Simulation summary

Crystal & Space group & System & Method & Remark & Result & measured \\
\hline
AlTi$_4$C$_2$As & P$\bar{6}$m2 & +3% uniaxial strain along [1-100], other dimensions held & DFT-PBEsol & - & mean density of states in a window of roughly ±0.2 eV centred on E$_F$ 0.519 states/eV per atom; E(ε) − E(0) 8.536 meV atom⁻¹; uniaxial tensile stress (negative in compression) 6.727 GPa & - \\
RuNi & P4/mmm & on the lattice of NiFe & WC & - & mean density of states in a window of roughly ±0.2 eV centred on E$_F$ 1.140 states/eV per atom; ⟨v$_F$⟩ 4.265 10⁵ m/s; maximum spin magnetic moment on a single atom 0.000 Bohr magnetons & - \\
cubic NbSrO$_3$ & - & -1.5% uniaxial strain along [110] & DFT-PBEsol & - & mean density of states in a window of roughly ±0.2 eV centred on E$_F$ 0.246 states/eV per atom & - \\
LiCo2GaO4 & C2/m & at 4 GPa & DFT-PBE & doubtful & mean density of states in a window of roughly ±0.2 eV centred on E$_F$ 0.097 states/eV per atom & - \\
Ni$_3$Pd$_2$Co & C2 & -3% uniaxial strain along [001], other dimensions held & DFT-PBEsol & - & mean density of states in a window of roughly ±0.2 eV centred on E$_F$ 1.355 states/eV per atom; electron spin polarization in an energy window around E$_F$ -76.85 %; maximum spin magnetic moment on a single atom 1.883 Bohr magnetons; E(ε) − E(0) 11.20 meV atom⁻¹; uniaxial tensile stress (negative in compression) -10.15 GPa & - \\
AlNbSe2Te2 & P-6m2 & - & vdW-DF-cx & - & mean density of states in a window of roughly ±0.2 eV centred on E$_F$ 1.119 states/eV per atom & - \\
CrKCsF$_6$ & F$\bar{4}$3m & - & DFT-PBE & - & mean density of states in a window of roughly ±0.2 eV centred on E$_F$ 0.844 states/eV per atom; electron spin polarization in an energy window around E$_F$ 100 %; maximum spin magnetic moment on a single atom 2.061 Bohr magnetons & - \\
Al$_2$Ir & Fm$\bar{3}$m & - & DFT-PBEsol & - & mean density of states in a window of roughly ±0.2 eV centred on E$_F$ 0.418 states/eV per atom; ⟨v$_F$⟩ 8.465 10⁵ m/s & - \\
NiAg & P63/mmc & - & DFT-PBEsol & doubtful & mean density of states in a window of roughly ±0.2 eV centred on E$_F$ 1.010 states/eV per atom; electron spin polarization in an energy window around E$_F$ -41.74 % & - \\
FeMoCa$_2$Si$_2$ & P$\bar{4}$m2 & at 3 GPa & DFT-PBEsol & - & mean density of states in a window of roughly ±0.2 eV centred on E$_F$ 0.677 states/eV per atom; electron spin polarization in an energy window around E$_F$ 28.01 %; maximum spin magnetic moment on a single atom 2.058 Bohr magnetons & - \\
SnPtMn & P4$_2$/mmc & - & DFT-r2SCAN & - & mean density of states in a window of roughly ±0.2 eV centred on E$_F$ 0.351 states/eV per atom; electron spin polarization in an energy window around E$_F$ -5.24 %; maximum spin magnetic moment on a single atom 4.238 Bohr magnetons & SnPtMn (cubic half-Heusler, F-43m): ordered moment 3.52 μB (for Mn, 2 K, powder neutron diffraction) \\
AgBPb & P63/mmc & - & LAK & - & mean density of states in a window of roughly ±0.2 eV centred on E$_F$ 0.169 states/eV per atom & - \\